r2SCAN run on rock-salt SnSe in Fm-3m (remark: doubtful: the cell's symmetry or starting geometry may have kept it from a lower structure) finished: volume per atom = 27.2 Å³ per atom; vs lab value: volume = 27.27 Å³/atom (diffraction)
PET-OMAD-S (machine-learned potential) run on ZrHfO4 in I41/a finished: volume per atom = 11.0 Å³ per atom